Relaxed structures from a DFT study of interstitial Co in ZnSe (F-43m)

They can include metastable forms and reference structures, such as a clean host or a free molecule. Learned potentials proposed many of the starting structures, and made any amorphous part.

A periodic cell (CoSe27Zn27, atomic moments summing to 1.1 μB), relaxed in r2SCAN:
55
Lattice="-8.4998 0 8.4998 0 8.4998 8.4998 -8.4998 8.4998 0" pbc="T T T"
Zn -5.659 5.662 0.018
Zn -2.722 0.024 2.722
Se -4.217 4.211 4.221
Se -7.055 7.034 4.22
Se -9.869 9.89 4.227
Zn -5.633 5.632 5.635
Zn -11.168 5.706 5.604
Zn -8.473 8.447 5.636
Zn -2.792 8.439 5.647
Zn -11.309 11.316 5.649
Zn -5.651 0.035 5.65
Zn -0.022 5.663 5.658
Zn -5.703 11.114 5.681
Se -7.047 4.211 7.057
Se -4.218 7.033 7.063
Se -9.888 7.08 7.099
Se -7.119 9.836 7.124
Se -12.702 9.881 7.065
Se -9.875 12.698 7.063
Zn -11.284 14.127 8.45
Zn -11.247 2.771 8.488
Zn -8.456 5.641 8.46
Zn -5.637 8.445 8.478
Zn -14.13 11.294 8.453
Zn -11.239 8.559 8.551
Zn -8.558 11.242 8.558
Se -12.728 12.73 9.827
Se -9.886 4.233 9.887
Se -12.705 7.058 9.88
Se -7.095 7.077 9.898
Se -15.538 9.869 9.877
Se -4.226 9.89 9.874
Se -7.058 12.698 9.876
Se -9.862 15.533 9.867
Se -9.998 9.994 9.999
Zn -8.487 2.772 11.242
Zn -5.618 5.685 11.185
Zn -8.551 8.559 11.239
Zn -11.317 5.657 11.317
Zn -14.143 8.437 11.288
Zn -5.649 11.317 11.311
Zn -8.442 14.13 11.282
Zn -12.07 12.04 12.084
Se -9.882 7.06 12.708
Se -7.065 9.884 12.706
Se -9.812 12.735 12.732
Se -12.705 15.664 12.704
Se -12.761 9.787 12.761
Se -15.617 12.697 12.759
Co -13.509 13.499 13.542
Zn -8.449 11.297 14.137
Se -9.875 9.871 15.541
Se -15.543 15.553 15.544
Se -12.758 12.698 15.617
Zn -16.959 16.973 16.957

A periodic cell (CoSe27Zn27, charge -1), relaxed in HSE06 with forces of up to 0.10 eV/Å left:
55
Lattice="-8.4998 0 8.4998 0 8.4998 8.4998 -8.4998 8.4998 0" pbc="T T T"
Se -4.208 4.212 4.213
Se -7.057 7.033 4.22
Se -9.879 9.877 4.224
Zn -5.642 0.041 5.639
Zn -11.243 5.646 5.611
Zn -5.632 5.632 5.638
Zn -8.469 8.452 5.646
Zn -11.298 11.311 5.649
Zn -5.682 11.186 5.676
Se -7.055 4.217 7.058
Se -4.215 7.038 7.064
Se -9.889 7.067 7.067
Se -12.701 9.885 7.069
Se -7.095 9.856 7.098
Se -9.864 12.708 7.056
Zn -14.13 5.668 8.521
Zn -8.466 5.658 8.472
Zn -11.209 8.55 8.531
Zn -5.643 8.456 8.476
Zn -8.54 11.237 8.541
Zn -14.122 11.311 8.459
Zn -11.281 14.124 8.451
Se -12.705 12.722 9.814
Se -9.879 4.21 9.887
Se -12.691 7.077 9.884
Se -7.059 7.066 9.897
Se -15.531 9.864 9.873
Se -4.214 9.879 9.883
Se -7.053 12.707 9.868
Se -9.871 15.545 9.873
Se -9.988 10.002 9.99
Zn -8.529 8.55 11.21
Zn -14.105 14.136 11.245
Zn -11.297 5.651 11.299
Zn -14.135 8.435 11.296
Zn -16.972 11.261 11.267
Zn -5.644 11.312 11.299
Zn -8.449 14.125 11.281
Zn -11.276 16.981 11.281
Zn -12.131 12.059 12.132
Se -9.883 7.079 12.694
Se -7.068 9.89 12.703
Se -9.813 12.731 12.71
Se -15.689 12.784 12.665
Se -12.732 15.643 12.732
Se -12.767 9.764 12.765
Co -13.607 13.384 13.612
Zn -8.521 5.669 14.13
Zn -11.297 8.44 14.136
Zn -8.461 11.314 14.124
Se -9.872 9.867 15.536
Se -15.533 15.547 15.536
Se -12.663 12.788 15.689
Zn -11.265 11.269 16.974
Zn -16.955 16.966 16.954

A periodic cell (CoSe27Zn27, charge -3), relaxed in HSE06 with forces of up to 0.11 eV/Å left:
55
Lattice="-8.4998 0 8.4998 0 8.4998 8.4998 -8.4998 8.4998 0" pbc="T T T"
Zn -5.713 5.727 0.073
Zn -2.816 0.049 2.822
Zn -8.422 5.673 2.762
Se -4.22 4.214 4.221
Se -7.048 7.065 4.218
Se -9.849 9.91 4.234
Zn -5.649 0.036 5.647
Zn -5.635 5.652 5.643
Zn -0.074 5.719 5.7
Zn -8.52 8.416 5.671
Zn -5.656 11.108 5.654
Zn -11.296 11.304 5.656
Se -9.946 6.94 6.983
Se -7.048 4.216 7.052
Se -4.213 7.07 7.058
Se -7.1 9.804 7.106
Se -12.697 9.868 7.067
Se -9.877 12.703 7.075
Zn -2.761 5.669 8.426
Zn -14.093 11.326 8.445
Zn -8.493 0.073 8.484
Zn -8.47 5.675 8.477
Zn -5.668 8.416 8.53
Zn -11.192 8.472 8.461
Zn -8.53 11.229 8.531
Se -12.562 12.65 9.685
Se -4.218 9.91 9.85
Se -9.889 4.215 9.895
Se -12.698 7.095 9.891
Se -15.544 9.95 9.912
Se -9.932 9.885 9.937
Se -7.074 12.705 9.883
Se -9.886 15.615 9.887
Se -6.97 6.93 9.958
Zn -8.454 8.468 11.189
Zn -11.3 5.663 11.298
Zn -14.131 8.465 11.283
Zn -5.65 11.302 11.291
Zn -16.919 11.399 11.374
Zn -13.904 13.938 11.355
Zn -12.144 12.107 12.149
Se -9.687 12.671 12.575
Se -9.891 7.096 12.695
Se -12.712 9.715 12.704
Se -7.067 9.875 12.698
Se -12.733 15.752 12.738
Se -15.738 12.834 12.863
Co -13.55 13.221 13.569
Zn -11.346 13.954 13.925
Zn -11.289 8.47 14.125
Zn -8.449 11.33 14.091
Se -9.917 9.953 15.541
Se -15.599 15.634 15.595
Se -12.868 12.843 15.747
Zn -11.372 11.408 16.915

A periodic cell (CoSe27Zn27, charge -2, net moment 1 μB), relaxed in HSE06 with forces of up to 0.14 eV/Å left:
55
Lattice="-8.4998 0 8.4998 0 8.4998 8.4998 -8.4998 8.4998 0" pbc="T T T"
Zn -5.67 5.708 0.062
Zn -11.298 8.495 2.803
Se -4.21 4.215 4.215
Se -7.052 7.051 4.222
Se -9.872 9.88 4.228
Zn -5.636 5.641 5.641
Zn -5.649 11.173 5.642
Zn -11.298 11.305 5.65
Zn -5.655 0.065 5.652
Zn -0.064 5.705 5.666
Zn -8.494 8.432 5.664
Se -9.925 6.984 7.008
Se -7.056 4.219 7.058
Se -4.218 7.056 7.058
Se -7.077 9.838 7.084
Se -12.691 9.877 7.077
Se -9.871 12.703 7.064
Zn -14.109 11.322 8.448
Zn -11.278 14.143 8.43
Zn -8.481 0.018 8.476
Zn -8.464 5.672 8.476
Zn -5.66 8.432 8.503
Zn -11.182 8.506 8.488
Zn -8.527 11.225 8.525
Se -12.613 12.662 9.733
Se -9.881 4.213 9.887
Se -6.994 6.977 9.941
Se -12.687 7.097 9.887
Se -15.536 9.901 9.892
Se -4.218 9.883 9.876
Se -7.062 12.702 9.873
Se -9.879 15.569 9.881
Se -9.957 9.95 9.961
Zn -8.484 8.503 11.181
Zn -11.294 5.659 11.295
Zn -14.129 8.45 11.3
Zn -16.964 11.307 11.309
Zn -5.646 11.306 11.298
Zn -13.973 14.007 11.305
Zn -8.426 14.145 11.277
Zn -12.174 12.14 12.176
Se -9.737 12.684 12.626
Se -9.887 7.099 12.689
Se -12.735 9.744 12.727
Se -7.077 9.882 12.692
Se -15.752 12.808 12.749
Se -12.75 15.717 12.754
Co -13.615 13.374 13.626
Zn -11.299 14.028 13.99
Zn -11.305 8.457 14.125
Zn -8.453 11.327 14.106
Se -9.894 9.905 15.535
Se -15.568 15.591 15.566
Se -12.745 12.818 15.755
Zn -11.308 11.314 16.963

A periodic cell (CoSe27Zn27, charge -3, net moment 2 μB), relaxed in HSE06 with forces of up to 0.22 eV/Å left:
55
Lattice="-8.4998 0 8.4998 0 8.4998 8.4998 -8.4998 8.4998 0" pbc="T T T"
Zn -5.673 5.714 0.061
Zn -2.788 0.014 2.793
Se -4.214 4.225 4.219
Se -7.053 7.052 4.217
Se -9.865 9.888 4.232
Zn -5.635 5.644 5.644
Zn -11.298 11.309 5.645
Zn -5.657 0.059 5.653
Zn -0.063 5.71 5.667
Zn -8.505 8.426 5.657
Zn -5.669 11.143 5.662
Se -9.932 6.981 7.006
Se -7.052 4.222 7.056
Se -4.213 7.056 7.061
Se -7.095 9.823 7.102
Se -12.69 9.878 7.067
Se -9.869 12.705 7.059
Zn -14.105 11.324 8.441
Zn -11.265 14.15 8.432
Zn -8.474 0.017 8.467
Zn -8.462 5.668 8.473
Zn -5.651 8.426 8.515
Zn -11.191 8.502 8.48
Zn -8.535 11.231 8.533
Se -12.611 12.671 9.729
Se -9.88 4.224 9.885
Se -6.992 6.974 9.944
Se -12.688 7.097 9.893
Se -15.533 9.906 9.881
Se -4.224 9.892 9.872
Se -7.058 12.704 9.871
Se -9.874 15.577 9.877
Se -9.955 9.931 9.959
Zn -8.476 8.498 11.19
Zn -11.296 5.655 11.299
Zn -14.143 8.45 11.285
Zn -16.964 11.307 11.297
Zn -5.642 11.312 11.301
Zn -13.957 14.01 11.327
Zn -8.427 14.153 11.263
Zn -12.183 12.129 12.187
Se -9.73 12.692 12.623
Se -9.893 7.102 12.69
Se -12.743 9.724 12.735
Se -7.07 9.884 12.691
Se -15.76 12.812 12.746
Se -12.74 15.734 12.742
Co -13.641 13.332 13.651
Zn -11.323 14.027 13.972
Zn -11.29 8.456 14.141
Zn -8.443 11.331 14.105
Se -9.883 9.913 15.53
Se -15.565 15.589 15.562
Se -12.744 12.82 15.764
Zn -11.296 11.313 16.965

A periodic cell (CoSe27Zn27, charge -1, net moment 2 μB), relaxed in HSE06 with forces of up to 0.12 eV/Å left:
55
Lattice="-8.4998 0 8.4998 0 8.4998 8.4998 -8.4998 8.4998 0" pbc="T T T"
Zn -5.693 5.689 0.07
Zn -2.755 0.036 2.754
Se -4.22 4.214 4.219
Se -7.055 7.049 4.22
Se -9.866 9.893 4.229
Zn -5.64 5.64 5.64
Zn -5.657 11.122 5.631
Zn -5.658 0.066 5.658
Zn -0.068 5.679 5.677
Zn -8.485 8.438 5.652
Zn -11.309 11.311 5.65
Se -9.91 7.009 7.043
Se -7.051 4.211 7.056
Se -4.219 7.047 7.058
Se -7.09 9.827 7.102
Se -12.694 9.877 7.077
Se -9.881 12.693 7.075
Zn -14.115 11.312 8.45
Zn -11.284 14.14 8.438
Zn -8.445 5.66 8.466
Zn -5.651 8.425 8.496
Zn -11.202 8.523 8.51
Zn -8.543 11.216 8.537
Se -12.624 12.658 9.757
Se -9.887 4.234 9.88
Se -7.017 6.992 9.941
Se -12.698 7.082 9.88
Se -15.545 9.898 9.885
Se -4.229 9.893 9.868
Se -7.078 12.692 9.88
Se -9.874 15.563 9.872
Se -9.976 9.956 9.982
Zn -8.505 8.513 11.198
Zn -13.983 14.054 11.236
Zn -8.485 2.805 11.275
Zn -11.315 5.662 11.309
Zn -14.143 8.449 11.292
Zn -5.655 11.311 11.307
Zn -8.433 14.148 11.277
Zn -12.162 12.149 12.177
Se -9.748 12.679 12.635
Se -9.884 7.08 12.697
Se -12.73 9.764 12.719
Se -7.077 9.876 12.694
Se -12.715 15.743 12.73
Se -15.7 12.713 12.817
Co -13.555 13.525 13.615
Zn -11.19 14.1 13.995
Zn -11.303 8.45 14.134
Zn -8.447 11.314 14.116
Se -9.892 9.9 15.536
Se -15.561 15.572 15.553
Se -12.822 12.728 15.709
Zn -8.477 8.507 16.966
Zn -11.282 11.299 16.977

A periodic cell (CoSe27Zn27, charge +2, net moment 3 μB), relaxed in DD-RSH-CAM with forces of up to 0.10 eV/Å left:
55
Lattice="-8.4998 0 8.4998 0 8.4998 8.4998 -8.4998 8.4998 0" pbc="T T T"
Zn -0.116 0.126 0.117
Zn -2.766 2.77 0.094
Zn -5.686 5.682 0.171
Zn -2.74 0.127 2.742
Zn -0.095 2.767 2.763
Zn -5.679 2.865 2.865
Zn -8.494 5.678 2.865
Zn -2.868 5.675 2.869
Zn -5.682 8.485 2.87
Se -4.264 4.255 4.269
Se -7.092 7.078 4.271
Se -9.918 9.927 4.297
Zn -5.682 0.179 5.681
Zn -8.494 2.863 5.681
Zn -2.863 2.863 5.682
Zn -11.19 5.682 5.673
Zn -5.678 5.671 5.681
Zn -0.171 5.681 5.686
Zn -8.489 8.488 5.679
Zn -2.868 8.486 5.683
Zn -5.679 11.187 5.68
Se -7.092 4.257 7.093
Se -9.909 7.108 7.119
Se -4.265 7.077 7.094
Se -12.737 9.939 7.124
Se -7.116 9.903 7.12
Se -9.943 12.733 7.12
Zn -5.681 2.863 8.494
Zn -8.491 5.674 8.492
Zn -2.862 5.678 8.496
Zn -11.333 8.518 8.524
Zn -5.676 8.487 8.49
Zn -8.521 11.332 8.522
Se -9.929 4.287 9.931
Se -12.739 7.111 9.949
Se -7.117 7.111 9.91
Se -15.562 9.924 9.94
Se -9.929 9.921 9.93
Se -4.295 9.927 9.923
Se -12.741 12.732 9.913
Se -7.117 12.732 9.947
Se -9.926 15.564 9.93
Zn -5.676 5.679 11.188
Zn -8.525 8.518 11.333
Zn -11.336 11.333 11.336
Se -9.948 7.11 12.741
Se -12.739 9.902 12.742
Se -7.122 9.94 12.736
Se -9.911 12.734 12.743
Se -12.747 15.607 12.747
Se -15.601 12.744 12.759
Co -14.179 14.203 14.179
Se -9.937 9.926 15.565
Se -12.755 12.745 15.605
Se -15.61 15.603 15.613

A periodic cell (CoSe27Zn27, charge +1, net moment 2 μB), relaxed in DD-RSH-CAM with forces of up to 0.14 eV/Å left:
55
Lattice="-8.4998 0 8.4998 0 8.4998 8.4998 -8.4998 8.4998 0" pbc="T T T"
Zn 0 0.001 0.002
Zn -2.822 2.822 0.002
Zn -5.677 5.675 0.001
Zn -2.82 0.004 2.823
Zn -5.663 2.842 2.84
Zn -8.501 5.676 2.826
Zn -2.837 5.663 2.84
Zn -5.675 8.499 2.826
Zn -8.498 11.322 2.824
Se -7.077 7.071 4.248
Se -4.249 4.246 4.252
Se -9.921 9.919 4.25
Zn -8.5 8.499 5.63
Zn -5.678 0.003 5.68
Zn -8.5 2.823 5.678
Zn -2.837 2.842 5.664
Zn -5.662 5.662 5.663
Zn -2.823 8.498 5.678
Zn -8.497 14.177 5.68
Zn -11.237 5.767 5.764
Zn -5.763 11.236 5.766
Se -7.076 4.24 7.079
Se -9.862 7.131 7.142
Se -4.245 7.071 7.08
Se -12.752 9.918 7.079
Se -7.134 9.858 7.137
Se -9.919 12.749 7.081
Zn -5.677 2.823 8.501
Zn -8.501 5.624 8.501
Zn -11.374 8.501 8.503
Zn -5.626 8.5 8.501
Zn -8.501 11.369 8.503
Zn -11.322 14.176 8.501
Se -9.921 4.24 9.926
Se -12.753 7.07 9.925
Se -7.14 7.133 9.862
Se -15.581 9.909 9.918
Se -9.867 9.859 9.87
Se -4.246 9.918 9.926
Se -7.078 12.749 9.924
Se -9.915 15.578 9.918
Se -12.752 12.746 9.953
Zn -5.764 5.77 11.236
Zn -11.24 11.24 11.24
Zn -8.502 8.501 11.375
Se -9.92 7.071 12.757
Se -12.749 9.944 12.754
Se -7.077 9.918 12.755
Se -15.547 12.745 12.75
Se -9.951 12.744 12.755
Co -12.759 12.765 12.753
Se -12.749 15.548 12.751
Se -9.915 9.91 15.586
Se -12.746 12.743 15.552
Se -15.582 15.58 15.587

A periodic cell (CoSe27Zn27, net moment 1 μB), relaxed in DD-RSH-CAM with forces of up to 0.15 eV/Å left:
55
Lattice="-8.4998 0 8.4998 0 8.4998 8.4998 -8.4998 8.4998 0" pbc="T T T"
Zn -8.5 8.498 0.004
Zn -2.834 5.635 2.815
Se -4.26 4.238 4.234
Se -7.063 7.049 4.244
Se -9.885 9.868 4.22
Zn -2.818 2.801 5.555
Zn -8.501 2.855 5.693
Zn -5.674 5.639 5.678
Zn -8.488 8.463 5.655
Zn -2.832 8.498 5.673
Zn -8.527 14.122 5.687
Se -12.733 9.824 6.928
Se -7.029 4.19 7.12
Se -9.895 7.037 7.074
Se -4.255 7.072 7.068
Se -7.055 9.872 7.057
Se -9.96 12.678 7.125
Zn -8.486 5.62 8.483
Zn -2.839 5.733 8.519
Zn -11.353 8.436 8.501
Zn -5.659 8.479 8.506
Zn -8.388 11.311 8.486
Zn -2.831 11.31 8.499
Zn -5.651 14.138 8.499
Zn -14.104 11.268 8.573
Co -11.517 11.103 8.683
Se -9.911 4.223 9.909
Se -12.751 7.044 9.919
Se -7.113 7.073 9.904
Se -15.585 9.882 9.926
Se -9.793 9.854 9.905
Se -4.248 9.889 9.917
Se -7.064 12.741 9.932
Se -9.89 15.576 9.931
Se -12.787 12.901 9.991
Zn -14.151 8.489 11.32
Zn -16.996 11.31 11.311
Zn -11.393 11.3 11.322
Zn -5.662 11.306 11.329
Zn -8.501 14.146 11.348
Zn -11.343 16.974 11.329
Zn -5.768 5.742 11.425
Zn -8.462 8.421 11.413
Se -9.924 12.703 12.731
Se -9.936 7.034 12.772
Se -12.755 9.885 12.762
Se -7.104 9.917 12.761
Se -15.611 12.713 12.776
Se -12.742 15.564 12.775
Zn -5.762 8.411 14.112
Zn -14.148 11.317 14.165
Zn -11.317 14.132 14.161
Se -9.908 9.9 15.581
Se -12.741 12.724 15.582
Se -15.61 15.53 15.601

A periodic cell (CoSe27Zn27, charge -1), relaxed in DD-RSH-CAM with forces of up to 0.19 eV/Å left:
55
Lattice="-8.4998 0 8.4998 0 8.4998 8.4998 -8.4998 8.4998 0" pbc="T T T"
Zn -5.629 5.643 0.071
Zn -0.006 2.742 2.747
Zn -5.637 8.442 2.804
Se -4.215 4.22 4.216
Se -7.059 7.043 4.223
Se -9.887 9.868 4.231
Zn -5.632 0.072 5.634
Zn -5.639 5.635 5.639
Zn -0.07 5.635 5.622
Zn -11.306 11.31 5.644
Zn -8.461 8.463 5.666
Se -7.053 4.211 7.059
Se -4.222 7.042 7.06
Se -9.897 7.056 7.068
Se -12.694 9.887 7.078
Se -7.059 9.895 7.064
Se -9.886 12.699 7.069
Zn -8.449 5.668 8.467
Zn -5.671 8.453 8.464
Zn -11.204 8.551 8.536
Zn -8.524 11.23 8.524
Zn -2.752 11.243 8.498
Zn -14.121 11.309 8.463
Zn -11.297 14.129 8.453
Se -12.657 12.673 9.806
Se -9.879 4.223 9.874
Se -7.043 7.04 9.925
Se -12.689 7.08 9.886
Se -15.539 9.85 9.859
Se -4.234 9.868 9.881
Se -7.069 12.701 9.889
Se -9.856 15.541 9.856
Se -9.98 10.009 9.988
Zn -8.529 8.543 11.203
Zn -14.069 14.066 11.241
Zn -11.3 5.65 11.301
Zn -2.758 8.493 11.251
Zn -5.643 11.311 11.305
Zn -8.455 14.131 11.298
Zn -12.225 12.207 12.231
Se -9.886 7.082 12.691
Se -12.717 9.782 12.708
Se -7.074 9.887 12.696
Se -15.721 12.696 12.721
Se -9.807 12.689 12.676
Se -12.704 15.695 12.736
Co -13.672 13.651 13.696
Zn -11.312 8.447 14.132
Zn -14.107 11.235 14.08
Zn -8.459 11.31 14.122
Zn -11.214 14.094 14.097
Se -9.863 9.853 15.535
Se -15.494 15.488 15.492
Se -12.726 12.708 15.718
Zn -16.927 16.936 16.921

A periodic cell (CoSe27Zn27, charge -2, net moment 1 μB), relaxed in DD-RSH-CAM with forces of up to 0.11 eV/Å left:
55
Lattice="-8.4998 0 8.4998 0 8.4998 8.4998 -8.4998 8.4998 0" pbc="T T T"
Zn -5.667 5.719 0.075
Zn -2.79 0.025 2.791
Se -4.211 4.214 4.215
Se -7.056 7.05 4.218
Se -9.866 9.874 4.24
Zn -5.635 5.641 5.637
Zn -5.656 0.072 5.654
Zn -0.074 5.708 5.66
Zn -8.498 8.412 5.677
Zn -5.657 11.117 5.664
Zn -11.297 11.305 5.651
Se -9.924 6.983 7.021
Se -7.055 4.222 7.058
Se -4.217 7.056 7.055
Se -7.116 9.796 7.117
Se -12.691 9.877 7.079
Se -9.861 12.701 7.062
Zn -14.114 11.318 8.446
Zn -11.273 14.144 8.424
Zn -8.48 0.013 8.468
Zn -8.467 5.668 8.484
Zn -5.674 8.414 8.502
Zn -11.19 8.498 8.499
Zn -8.538 11.209 8.536
Se -12.6 12.648 9.731
Se -9.878 4.199 9.889
Se -6.995 6.974 9.945
Se -12.695 7.1 9.904
Se -15.54 9.899 9.885
Se -4.234 9.88 9.865
Se -7.062 12.702 9.861
Se -9.882 15.571 9.88
Se -9.97 9.943 9.978
Zn -8.49 8.492 11.189
Zn -11.291 5.653 11.294
Zn -14.138 8.454 11.297
Zn -16.977 11.291 11.305
Zn -5.648 11.308 11.296
Zn -13.946 14.012 11.274
Zn -8.428 14.143 11.271
Zn -12.175 12.115 12.174
Se -9.742 12.669 12.618
Se -15.812 12.887 12.646
Se -9.9 7.102 12.697
Se -12.71 9.736 12.692
Se -7.077 9.881 12.691
Se -12.731 15.748 12.746
Co -13.65 13.413 13.658
Zn -11.266 14.035 13.973
Zn -11.308 8.464 14.125
Zn -8.449 11.322 14.112
Se -9.893 9.905 15.533
Se -15.562 15.582 15.557
Se -12.63 12.916 15.82
Zn -11.299 11.303 16.976

A periodic cell (CoSe27Zn27, charge -3), relaxed in DD-RSH-CAM with forces of up to 0.11 eV/Å left:
55
Lattice="-8.4998 0 8.4998 0 8.4998 8.4998 -8.4998 8.4998 0" pbc="T T T"
Zn -5.779 5.763 0.115
Zn -2.826 0.036 2.835
Zn -8.424 5.709 2.759
Se -4.223 4.209 4.224
Se -7.048 7.085 4.224
Se -9.857 9.906 4.235
Zn -5.633 5.653 5.637
Zn -5.577 11.12 5.589
Zn -8.519 8.429 5.688
Zn -11.305 11.29 5.667
Zn -0.107 5.747 5.763
Se -7.041 4.216 7.043
Se -9.942 6.909 6.965
Se -4.219 7.086 7.053
Se -12.703 9.83 7.058
Se -7.066 9.825 7.078
Se -9.903 12.703 7.092
Zn -2.765 5.7 8.431
Zn -11.185 8.447 8.448
Zn -14.07 11.327 8.426
Zn -8.518 0.158 8.503
Zn -8.46 5.679 8.47
Zn -5.683 8.424 8.531
Zn -8.517 11.224 8.516
Se -12.48 12.589 9.65
Se -9.896 4.236 9.897
Se -12.711 7.101 9.895
Se -9.91 9.854 9.916
Se -4.223 9.904 9.861
Se -15.542 10.011 9.929
Se -7.093 12.703 9.907
Se -9.882 15.646 9.88
Se -6.951 6.898 9.958
Zn -8.441 8.444 11.184
Zn -11.312 5.67 11.311
Zn -14.156 8.48 11.269
Zn -5.664 11.288 11.302
Zn -13.896 13.852 11.275
Zn -16.939 11.43 11.405
Zn -12.149 12.095 12.162
Se -9.649 12.615 12.491
Se -9.89 7.099 12.71
Se -12.676 9.7 12.667
Se -7.056 9.833 12.706
Se -12.72 15.708 12.726
Se -15.78 12.814 12.961
Co -13.54 13.311 13.559
Zn -11.265 13.864 13.916
Zn -11.276 8.481 14.146
Zn -8.429 11.331 14.067
Zn -14.129 16.975 14.13
Se -9.941 10.018 15.533
Se -15.633 15.685 15.624
Se -12.97 12.837 15.794
Zn -11.412 11.439 16.933

A periodic cell (CoSe27Zn27, charge -3, net moment 2 μB), relaxed in DD-RSH-CAM with forces of up to 0.11 eV/Å left:
55
Lattice="-8.4998 0 8.4998 0 8.4998 8.4998 -8.4998 8.4998 0" pbc="T T T"
Zn -5.686 5.688 0.098
Zn -2.749 0.021 2.764
Zn -8.429 5.675 2.775
Zn -8.498 11.281 2.789
Se -4.217 4.221 4.225
Se -7.057 7.074 4.231
Se -9.878 9.884 4.238
Zn -5.619 0.041 5.633
Zn -5.633 5.655 5.641
Zn -0.075 5.663 5.687
Zn -8.501 8.447 5.684
Zn -5.621 11.24 5.658
Zn -11.301 11.306 5.659
Se -7.042 4.211 7.043
Se -9.93 6.964 7.018
Se -4.218 7.075 7.057
Se -12.692 9.863 7.074
Se -7.088 9.853 7.102
Se -9.892 12.697 7.086
Zn -2.77 5.671 8.43
Zn -14.098 11.315 8.438
Zn -11.297 2.805 8.498
Zn -8.462 5.641 8.454
Zn -5.668 8.449 8.499
Zn -11.194 8.492 8.488
Zn -8.545 11.221 8.548
Se -12.558 12.628 9.704
Se -9.888 4.232 9.897
Se -7.028 6.986 9.906
Se -12.702 7.098 9.9
Se -15.543 9.911 9.868
Se -4.227 9.885 9.884
Se -7.077 12.698 9.899
Se -9.851 15.581 9.854
Se -9.98 9.93 9.983
Zn -8.489 8.493 11.195
Zn -14.001 14 11.191
Zn -11.308 5.666 11.314
Zn -14.154 8.479 11.293
Zn -5.651 11.306 11.309
Zn -12.195 12.173 12.174
Se -9.715 12.652 12.58
Se -9.881 7.087 12.71
Se -12.75 9.776 12.74
Se -7.063 9.856 12.696
Se -12.659 15.781 12.736
Se -15.808 12.628 12.881
Co -13.64 13.626 13.573
Zn -11.241 13.969 14
Zn -11.29 8.478 14.136
Zn -8.433 11.314 14.094
Se -9.881 9.923 15.535
Se -15.533 15.553 15.535
Se -12.832 12.722 15.785
Zn -8.447 8.501 16.927

A periodic cell (CoSe27Zn27, charge -3, net moment 2 μB), relaxed in DD-RSH-CAM with forces of up to 0.12 eV/Å left:
55
Lattice="-8.4998 0 8.4998 0 8.4998 8.4998 -8.4998 8.4998 0" pbc="T T T"
Zn -5.673 5.727 0.075
Zn -2.785 0.022 2.787
Se -4.212 4.223 4.217
Se -7.055 7.053 4.213
Se -9.867 9.881 4.232
Zn -5.633 5.649 5.641
Zn -11.294 11.308 5.649
Zn -5.661 0.064 5.659
Zn -0.074 5.717 5.667
Zn -8.509 8.413 5.662
Zn -5.67 11.095 5.675
Se -9.928 6.981 7.016
Se -7.051 4.225 7.053
Se -4.208 7.06 7.058
Se -7.135 9.779 7.136
Se -12.693 9.877 7.07
Se -9.861 12.706 7.058
Zn -14.112 11.32 8.44
Zn -11.265 14.148 8.428
Zn -8.464 5.664 8.48
Zn -5.66 8.415 8.514
Zn -11.195 8.501 8.491
Zn -8.544 11.223 8.541
Se -12.601 12.652 9.729
Se -9.88 4.207 9.89
Se -6.996 6.977 9.946
Se -12.699 7.099 9.899
Se -15.536 9.903 9.878
Se -4.229 9.886 9.869
Se -7.056 12.706 9.862
Se -9.88 15.572 9.881
Se -9.971 9.942 9.975
Zn -8.486 8.497 11.193
Zn -11.293 5.656 11.297
Zn -14.145 8.454 11.284
Zn -16.976 11.291 11.29
Zn -5.645 11.312 11.296
Zn -13.944 14.013 11.288
Zn -8.427 14.15 11.263
Zn -12.173 12.106 12.175
Se -9.734 12.672 12.616
Se -9.895 7.102 12.702
Se -12.707 9.719 12.692
Se -7.069 9.881 12.693
Se -15.82 12.873 12.661
Se -12.734 15.755 12.743
Co -13.658 13.384 13.667
Zn -11.283 14.031 13.963
Zn -11.293 8.464 14.136
Zn -8.441 11.324 14.111
Se -9.887 9.912 15.53
Se -15.561 15.582 15.555
Se -12.648 12.9 15.828
Zn -8.476 8.509 16.965
Zn -11.287 11.303 16.979

A periodic cell (CoSe27Zn27, charge -1, net moment 2 μB), relaxed in DD-RSH-CAM:
55
Lattice="-8.4998 0 8.4998 0 8.4998 8.4998 -8.4998 8.4998 0" pbc="T T T"
Zn -5.673 5.666 0.073
Zn -2.739 0.057 2.735
Zn -8.43 5.662 2.776
Se -4.218 4.212 4.22
Se -7.051 7.059 4.223
Se -9.861 9.893 4.232
Zn -5.638 0.071 5.641
Zn -5.637 5.639 5.637
Zn -0.069 5.656 5.663
Zn -8.497 8.427 5.661
Zn -5.69 11.12 5.673
Zn -11.307 11.305 5.651
Se -9.926 7.002 7.046
Se -7.052 4.221 7.055
Se -4.222 7.058 7.053
Se -7.122 9.813 7.134
Se -12.694 9.876 7.078
Se -9.883 12.694 7.075
Zn -2.779 5.654 8.429
Zn -14.117 11.313 8.443
Zn -11.269 2.79 8.481
Zn -8.447 5.666 8.467
Zn -5.66 8.414 8.507
Zn -11.21 8.519 8.518
Zn -8.561 11.224 8.56
Se -12.615 12.658 9.742
Se -9.887 4.237 9.88
Se -12.706 7.08 9.889
Se -15.541 9.891 9.87
Se -4.232 9.895 9.858
Se -7.077 12.696 9.887
Se -9.858 15.57 9.854
Se -7.018 6.983 9.956
Se -9.988 9.95 9.999
Zn -8.509 8.508 11.209
Zn -13.959 14.044 11.236
Zn -8.494 2.789 11.262
Zn -11.315 5.658 11.312
Zn -14.138 8.466 11.299
Zn -5.651 11.306 11.307
Zn -12.156 12.166 12.162
Se -9.744 12.681 12.631
Se -9.889 7.076 12.705
Se -12.749 9.804 12.742
Se -7.075 9.876 12.696
Se -12.683 15.784 12.708
Se -15.719 12.677 12.807
Co -13.616 13.603 13.647
Zn -11.201 14.088 13.978
Zn -11.306 8.463 14.129
Zn -8.443 11.316 14.115
Se -9.877 9.894 15.53
Se -15.525 15.537 15.52
Se -12.809 12.697 15.718
Zn -16.946 16.986 16.935
